Computed values

Compound  Space group  System  Functional  Remark  Result  lab value
La2Pd2O5  P42/m  -  PBEsol+DMFT  -  largest lasting moment of a d shell in the paramagnet 0.006 μB; largest instantaneous moment of a d shell 0.871 μB  -
Mg8PSe7  Cm  distant pair  revPBE0  doubtful: it includes the strain energy of another functional's geometry  interaction energy of the pair (negative for attraction) -0.035 eV  -
LaMg2Pt2  P4/mmm  neutral Mg vacancy, 30-atom cell, chemical potentials of the pure elements  PBEsol  -  formation energy 1.58 eV  -
Cl6KV2  P-31m  -  r2SCAN  -  density of states within about 0.4 eV of the Fermi level 0.498 states/eV per atom; spin polarisation near the Fermi level 100 %; largest spin moment on one atom 2.290 μB  -
AsAuTe  C2/m  -  v2-sregTM  -  density of states within about 0.2 eV of the Fermi level 0.302 states/eV per atom  -
SnGe12Si3  P3m1  neutral Si vacancy (site 3 of 3), 64-atom cell, from the pure elements  SG4  doubtful: it includes the strain energy of another functional's geometry  formation energy 1.96 eV  -
Cd2O6WZn  P2_1/c  (010) facet, 5.5 Å thick film  HSE06  -  mean distance to the nearest neighbour 1.893 Å; distance between the film's outermost nuclei 5.914 Å; shortest distance between two atoms 1.729 Å  -
GaNTi6  R-3  (11-20) facet, 11.5 Å thick film  mBEEF  -  density of states within about 0.2 eV of the Fermi level 1.109 states/eV per atom  -
AgCl (silver chloride)  R3m  (11-20) facet, 10.4 Å thick film  HSE06  doubtful: it includes the strain energy of another functional's geometry  surface energy 0.20 J/m2  -
AuV8  I4/mmm  (101) facet, 5.8 Å thick film  r2SCAN  -  density of states within about 0.2 eV of the Fermi level 1.473 states/eV per atom  -
γ-trititanium pentoxide  -  F-on-O substitution (site 1 of 3), site fraction 1/20  PBEsol  doubtful: the average over energy may be far from the value at the Fermi level itself, and can even change the other way  density of states within about 0.4 eV of the Fermi level 0.592 states/eV per atom  -
InPO4  I41/amd  Ge substituting for In, 1 in 6  r2SCAN  -  calculated widest gap near the Fermi level 0.895 eV; calculated gap between filled and empty levels 0.394 eV  undoped InPO4 (orthorhombic, Cmcm): band gap 4.5 eV
BO2SeY  Cmc2_1  S-on-O substitution (next to 2 B), site fraction 1/12  LDA  doubtful: it includes the strain energy of another functional's geometry  substitution energy 4.33 eV  -
INaNiO6  P312  neutral native Ni interstitial, 27-atom simulation cell  PBEsol+SOC  -  net spin moment of the cell 3.999 μB; largest spin moment on one atom 0.810 μB; largest orbital moment on one atom, in size 0.067 μB  -
Hf5Rh4Zn  P4/mmm  -  PBEsol  -  calculated band gap 0.00 eV  -
ordered W0.5Mo0.5Se2  R3m  As-on-Se substitution (site 4 of 4), site fraction 1/16  rVV10  -  calculated widest gap near the Fermi level 0.692 eV; calculated gap between filled and empty levels 0.000 eV  W0.5Mo0.5Se2 (monolayer, P63/mmc): optical gap 1.63 eV (monolayer, 12 K, photoluminescence)
GeSbTe  Pnna  sheet, 1 layer  r2SCAN+D3(BJ)  -  cleavage energy 0.32 J/m2  -
NiAs-type palladium monotelluride  -  Ta-on-Pd substitution, site fraction 1/16  PBEsol  -  density of states within about 0.4 eV of the Fermi level 0.556 states/eV per atom  -
Sc3Ir2Co  P-3m1  -  LDA  -  density of states within about 0.4 eV of the Fermi level 0.400 states/eV per atom; largest spin moment on one atom 0.018 μB  -
CoFeZn  I4mm  (100) facet, 11.4 Å thick film  HSE06  -  work function 3.88 eV  -
CN6Zr7  C2/m  neutral N vacancy (site 2 of 3), 42-atom simulation cell  PBEsol  -  density of states within about 0.4 eV of the Fermi level 0.312 states/eV per atom  -
Pd11V  Cmmm  -  HSE06  -  density of states within about 0.4 eV of the Fermi level 0.770 states/eV per atom  -
C3Ge3Si5Sn  Pmm2  As-on-C substitution (site 1 of 3), site fraction 1/12  PET-OMAD-S (machine-learned potential)  -  substitution energy -0.39 eV  -
AgNi3Ru2  Pm  -  HSE06  -  calculated band gap 0.00 eV  -
NbSnTi2  P4/mmm  Ta-on-Ti substitution, site fraction 1/16  r2SCAN  -  substitution energy 0.37 eV  -
Hf5S6Se4  C2/m  -  r2SCAN+D3(BJ)  -  hole mass (harmonic mean over directions) 0.325 m_e  -
Ca3Cu2Mn2Sb4  P-3m1  neutral Sb antisite on the Ca site (9-fold site), 33-atom cell, chemical potentials of the pure elements  HSE06  doubtful: it includes the strain energy of another functional's geometry  formation energy 4.06 eV  -
CaI6Th  C2/m  -  rVV10  -  bulk modulus 17 GPa  -
ErPt  Pnma  -  HSEsol  -  density of states within about 0.2 eV of the Fermi level 0.477 states/eV per atom; spin polarisation near the Fermi level 4.66 %; largest spin moment on one atom 3.034 μB  ordered moment 8.1 μB (polycrystal, for Er, 4.2 K, neutron diffraction)
IrRu2W  Cmcm  -  HSE06  -  calculated band gap 0.00 eV  -
Hf4SnSe10  C2/m  neutral Se vacancy (site 3 of 5), 30-atom cell  rVV10  -  density of states within about 0.4 eV of the Fermi level 0.154 states/eV per atom  -
FeScZr2  Pnma  W-on-Sc substitution, dopant: W, 12.5%  r2SCAN+rVV10  -  density of states within about 0.4 eV of the Fermi level 1.030 states/eV per atom  -